| formula | space group | case | experiment | method | remark | result |
|---|---|---|---|---|---|---|
| hexagonal Nb1 Ru7 | No. 187 | - | - | GFN1-xTB (tight binding) | - | average volume per atom 15 Å3/atom |
| RbNaTeBr6 | P312 | - | - | r2SCAN | doubtful | direction-averaged hole mass m_h (harmonic mean) 5.518 m_0 |
| antifluorite Mg2Si | - | (110) in-plane biaxial strain of +1.5% | unstrained Mg2Si (Fm-3m): volume 21.22 Å³/atom (diffraction) | mBEEF | - | average volume per atom 21 Å3/atom |
| orthorhombic Ga1 La1 O1 Te2 | No. 29 | - | - | SevenNet-l3i5 (machine-learned potential) | - | lowest zone-centre optic mode frequency (negative when imaginary) 27.17 cm⁻¹ |
| tetragonal Cs1 H4 K1 Rb2 | No. 123 | (001) in-plane biaxial strain of -1.5% | - | PET-OMat-S (machine-learned potential) | - | energy difference ΔE with respect to the unstrained lattice 1.135 meV atom⁻¹; ⟨σ_∥⟩ (tension positive) -0.442 GPa |
| GaAs | P42/mnm | +3.6% biaxial strain in the (001) plane | unstrained GaAs (cubic, F-43m): band gap 1.35 eV | HSE06 | - | computed band gap 0.8 eV |
| tetragonal Cu1 K4 O2 Rb1 Te1 | No. 123 | - | - | r²SCAN+D4 | doubtful | direction-averaged hole mass m_h (harmonic mean) 3.311 m_0 |
| tetragonal C1 O2 | No. 136 | at a pressure of 2 GPa | - | HSE06+D3 | - | computed band gap 8.4 eV |
| tetragonal Pd2 Pt1 Ti1 | No. 123 | - | - | HSE06 | doubtful: it includes the strain energy of another functional's geometry | E_f -0.9 eV atom⁻¹ |
| tetragonal Ag3 Au1 Ni2 | No. 123 | - | - | r2SCAN | - | density of electronic states g(E) within roughly 0.2 eV on either side of the Fermi level 0.838 states/eV per atom; spin polarization near E_F -61.18 %; maximum local spin moment 0.387 μB |
| Rb4SSe | P4/mmm | - | - | PET-OMat-S (machine-learned potential) | - | single-crystal elastic constant C44 5.70 GPa; Poisson's ratio from the Hill-averaged bulk and shear moduli 0.296; polycrystalline longitudinal elastic wave velocity v_l 2.820 km s⁻¹; polycrystalline transverse sound velocity 1.517 km s⁻¹; Debye temperature Θ_D from the average sound velocity 144.7 K |
| rhombohedral Cl1 I1 Mg4 N2 | No. 166 | - | - | PET-OMat-S (machine-learned potential) | - | E_f -1.0 eV atom⁻¹ |
| CsRbTe2 | Pmc21 | -2% biaxial strain in the (001) plane | - | HSE06 | - | computed band gap 1.7 eV |
| hexagonal Al3 Cu2 Sc1 | No. 191 | - | - | r²SCAN+SOC | - | E_f -0.4 eV atom⁻¹ |
| cubic Cu5 Sr1 | No. 216 | - | Cu5 Sr1 (P6/mmm): volume 16.21 Å³/atom (diffraction) | PET-OMAD-S (machine-learned potential) | - | average volume per atom 15 Å3/atom |
| orthorhombic Hg2 In1 K1 Se4 | No. 23 | - | - | LDA | doubtful: it relaxed to a cell whose proportions differ from the given one's by over 8% | m_e* 0.20 m_0 |